* ordered InTe0.5S0.5, Se_S center in a sheet, 1 out of 9: N12 (remark: doubtful) ionization potential 5.50 eV
* delta-GaSe, atomically thin sheet, 3L: r²SCAN+rVV10 ionization potential 5.56 eV [observed: GaSe (P-6m2): ionisation energy 5.4 eV (ultraviolet photoemission in ultrahigh vacuum)]
* O4ScTa in Pmn2_1, (100) face, film 3.9 angstroms in thickness: DFT (PBEsol) ionization potential 7.64 eV
* Cl6CsLiSn in P312, (11-20) face, film 9.8 angstroms in thickness: r2SCAN meta-GGA ionization potential 6.76 eV
* NbO4V in C2/c, (010) face, film 10.0 angstroms in thickness: HSE06 hybrid DFT ionization potential 6.58 eV
* Pb2S3Sn2Te in P-1, (100) face, film 13.8 angstroms in thickness: DFT (PBEsol) (remark: doubtful: the cells may differ in a second way, such as a distortion that only some of them made, so their differences needn't come from the stated change) ionization potential 4.97 eV
* CoGeTe in Pbca, (001) face, film 16.5 angstroms in thickness: HISS+SOC ionization potential 5.43 eV
* AsBa4Br5 in Immm, (100) face, film 9.7 angstroms in thickness: DFT-LDA ionization potential 3.17 eV
* 2H-MoSSe, atomically thin sheet, 1-layer: rev-vdW-DF2 (remark: doubtful) ionization potential 6.22 eV
* ordered Mg0.5Zn0.5S in Pmc2_1, (010) face, film 6.8 angstroms in thickness: mBEEF ionization potential 6.66 eV
* Cs2Po5 in C2/m, (001) surface, 10.6 Å film: r2SCAN meta-GGA ionization potential 3.30 eV
* ordered In0.6Al0.4P in C2, (100) face, film 13.5 angstroms in thickness: MS0 ionization potential 4.80 eV
* CaPb2Te3 in P-3m1, (11-20) face, film 11.3 angstroms in thickness: HSE06 hybrid DFT ionization potential 4.79 eV
* As3Ga2In in C222_1, (110) face, film 16.5 angstroms in thickness: BEEF-vdW ionization potential 4.80 eV
* CsPbBr3 in Cmcm, (100) surface, 6.7 Å film: DFT-LDA ionization potential 4.66 eV [observed: CsPbBr3 (perovskite, Pnma): ionisation energy 5.5 eV (film, ultraviolet photoelectron spectroscopy)]
* ordered Si0.5Ge0.5 in P2_1/m, (010) face, 5.9 Å layer with hydrogen surface passivation: HISS ionization potential 5.31 eV
* Cu2ZnSiS3Se in Cm, (010) surface, 7.4 Å film: DFT (PBEsol) ionization potential 5.63 eV
* MgPbS3Sn in P3m1, (11-20) face, film 5.9 angstroms in thickness: r2SCAN meta-GGA ionization potential 4.39 eV
* RbLiBr2 in Immm, (100) surface, 4.3 Å film: HSE06 hybrid DFT ionization potential 7.00 eV
* Na2PtSe2 in Cmc21, (100) surface, 7.4 Å film: rev-vdW-DF2 ionization potential 4.18 eV
* B2GaP2Sb in P3m1, (11-20) face, film 9.0 angstroms in thickness: r2SCAN meta-GGA ionization potential 4.99 eV
* O4SbSc in P2_1/c, (001) face, film 10.5 angstroms in thickness: SCAN+rVV10 ionization potential 7.14 eV
* CdHgSe5Zn3 in Imm2, (100) face, film 6.2 angstroms in thickness: r2SCAN meta-GGA ionization potential 5.53 eV
* Ag2SnSe3 in Cmc21, (010) surface, 7.3 Å film: HSEsol ionization potential 6.02 eV
* Cu2O2S2Sr2Zn in I4/mmm, (100) face, film 4.0 angstroms in thickness: MS-PBEl ionization potential 1.87 eV
* AlHSiSr in P3m1, (11-20) face, film 16.8 angstroms in thickness: HSE06 hybrid DFT ionization potential 4.31 eV
* KAsSeO6 in P312, (11-20) surface, 7.3 Å film: HSE12s ionization potential 8.77 eV
* HgSeTeZn in Pmn2_1, (100) face, film 8.5 angstroms in thickness: r²SCAN+SOC ionization potential 5.38 eV
* ordered Ga0.5Al0.5Sb in I-42d, (110) face, film 17.4 angstroms in thickness: HISS+SOC ionization potential 5.09 eV
* Li2SrSe2 in P-3m1, (11-20) surface, 8.6 Å film: HSE12s ionization potential 5.39 eV
* S2Ti in P6_3mc, atomically thin sheet, 1-layer: HSE06+D3 ionization potential 6.24 eV
* InGa3Se3S in Pm, sheet, 1 layer: TASK (remark: doubtful) ionization potential 6.25 eV